Computed values

Within GGA-PBEsol, magnesium metagermanate (R3) (-1.2% biaxial strain in the (0001) plane) is found to have a volume per atom of 9.4 Å^3/atom. As measured, unstrained MgGeO3 (C2/c) has a volume of 10.88 Å³/atom (293 K, diffraction).
Within GGA-PBEsol, copper germanide (Pm-3m) is found to have a DOS within ~0.2 eV of E_F of 0.310 states/eV per atom and a Fermi-surface average of v_F of 9.819 10⁵ m/s.